PBE gives calcium selenogallate in I-4, tetragonal a bulk modulus B$_0$ of 22 GPa.
AM05 gives ordered NiSe$_{0.25}$Te$_{0.75}$ in P-3m1, trigonal (P-3m1 ordering, 50% unlike pairs) an enthalpy of formation of -0.08 eV per atom.
PBE gives HfTa in P4/mmm, tetragonal a volume per atom of 20.3 A^3/atom.
MACE-MPA-0 (machine-learned potential) predicts that calcium ruthenium trioxide in I4/mcm, tetragonal (remark: without LO-TO splitting) has a maximum zone-center phonon frequency (no LO-TO splitting) of 661 cm⁻¹.
PBEsol gives Al$_4$Hf$_3$C$_6$ in R-3m, rhombohedral (+1.5% biaxial (0001) strain at constant perpendicular cell length) (remark: doubtful: the k-mesh, or the interpolation on it, may be too coarse) an electronic density of states near the Fermi level (within about 0.4 eV) of 0.144 states/eV per atom.
r2SCAN+rVV10 gives PZT 50/50 in Pmm2, orthorhombic (under biaxial strain of -2.4% in the (010) plane) (remark: doubtful) a directionally averaged hole effective mass (harmonic mean) of 0.535 m_e.
SevenNet-0 (machine-learned potential) gives Pb6S5Se in P2/m an enthalpy of formation of -0.55 eV per atom.
r2SCAN predicts that Ge$_2$N$_2$O in Cmc2$_1$, orthorhombic ([001] axis strained uniaxially by -0.5%) has an electron effective mass m* of 0.32 m_e.
LDA predicts that fluorite-type cobalt disilicide in Fm-3m, cubic (under biaxial strain of -1.6% in the (110) plane) (remark: without LO-TO splitting) has a maximum zone-center phonon frequency (no LO-TO splitting) of 372 cm⁻¹.
r2SCAN predicts that marcasite-type RuSb2 in Pnnm has a lowest optical-branch frequency at the BZ center (negative for an imaginary mode) of 93.51 cm⁻¹.
PBE+rVV10L predicts that B2 MnNi in Pm-3m (remark: not the ground state) has an electronic density of states near the Fermi level (within about 0.4 eV) of 0.844 states/eV per atom and a max. atomic spin moment m$_s$ of 3.405 Bohr magnetons.
LDA predicts that SiC in P-6m2 has an enthalpy of formation of 1.02 eV per atom. Measurements on SiC (β, cubic, F-43m) find a formation enthalpy of -65.3 kJ/mol (298 K).
PBEsol gives CrBiMoSb$_3$ in Pm, monoclinic ([100] axis strained uniaxially by -2.4%) a unit-cell parameter a of 6.030 Å, a cell parameter along the b axis of 3.242 Å, a c-axis lattice parameter of 7.042 Å, a calculated density of 8.713 g/cm3, a mean NN distance of 2.699 Å and a shortest Mo–neighbor distance in the first coordination shell of 2.696 Å.
HSEsol predicts that a 2D sheet of HfZrSeS$_3$O$_2$ has a computed band-gap energy of 2.25 eV.
PBE0@PBE predicts that cubic perovskite barium zirconate (+2.4% axial strain along [001] at fixed cross-section) has a computed band-gap energy of 5.64 eV. Measurements on unstrained BaZrO3 (cubic perovskite, Pm-3m) find a band gap of 5.3 eV.
MACE-MPA-0 (machine-learned potential) gives SrFe$_2$ZrO$_6$ in P4/mmm, tetragonal a volume per atom of 11.6 A^3/atom.
MACE-MPA-0 (machine-learned potential) predicts that ordered W$_{0.125}$Mo$_{0.875}$N in Cm, monoclinic (remark: doubtful) has an enthalpy of formation of -0.36 eV per atom.
PET-OMAD-S (machine-learned potential) gives Ta4MoC5 in C2/m (remark: without LO-TO splitting) a maximum zone-center phonon frequency (no LO-TO splitting) of 702 cm⁻¹.
HSE06@PBE predicts that RuOS in Pmn2$_1$, orthorhombic (under biaxial strain of +0.8% in the (001) plane) has a computed min. direct gap of 2.905 eV.
r2SCAN+D3(BJ) gives Cu$_2$InAlO$_4$ in P-3m1, trigonal a computed band-gap energy of 1.06 eV.
r2SCAN predicts that Mn2BiGaO5 in P63/mmc has a net magnetic moment μ of 0.00 Bohr magnetons per atom.
BLYP predicts that Ga$_5$N$_2$P$_2$As in I-4m2, tetragonal (remark: doubtful) has an electronic density of states near the Fermi level (within about 0.2 eV) of 0.027 states/eV per atom.
r2SCAN predicts that CuAl5 in P-3m1 (-4.5% uniaxial strain along [0001], other dimensions held) (remark: without LO-TO splitting) has a maximum zone-center phonon frequency (no LO-TO splitting) of 392 cm⁻¹.
PBEsol gives Ba$_2$ZrSnO$_6$ in P4/mmm, tetragonal (remark: doubtful) a directionally averaged hole effective mass (harmonic mean) of 1.335 m_e.
PBEsol gives Hf$_3$W$_3$Si$_2$C$_4$ in P3m1, trigonal an enthalpy of formation of -0.40 eV per atom.
MACE-MPA-0 (machine-learned potential) predicts that a 2D sheet of zirconium diselenide (+2.4% uniaxial strain along the shortest lattice vector) (remark: without LO-TO splitting) has a maximum zone-center phonon frequency (no LO-TO splitting) of 231 cm⁻¹.
PET-MAD-S 1.6 (machine-learned potential) predicts that lithium tantalate in R-3c, rhombohedral (at p = 4 GPa) has a volume per atom of 10.3 A^3/atom. When LiTaO3 (R3c) at ambient pressure is measured, the volume is 10.57 Å³/atom (293 K, diffraction).
PBEsol gives Na$_3$In$_2$Cl$_5$ in C2/m, monoclinic (remark: doubtful: it includes the strain energy of another functional's geometry) an enthalpy of formation of -1.39 eV per atom.
MACE-MPA-0 (machine-learned potential) predicts that Fe$_2$IrPd in P4/mmm, tetragonal (remark: not the ground state) has a volume per atom of 13.8 A^3/atom.
optB88-vdW gives Pb$_3$Sn$_2$O$_7$ in I4/mmm, tetragonal (at p = 5 GPa) a volume per atom of 14.7 A^3/atom.
PBE gives Cr$_2$OSe in P-4m2, tetragonal (ferromagnetic) a net magnetic moment μ of 1.47 Bohr magnetons per atom.
vdW-DF-cx gives Lu$_3$Sc$_2$N$_5$ in R-3m, rhombohedral (remark: doubtful: it includes the strain energy of another functional's geometry) an enthalpy of formation of -2.14 eV per atom.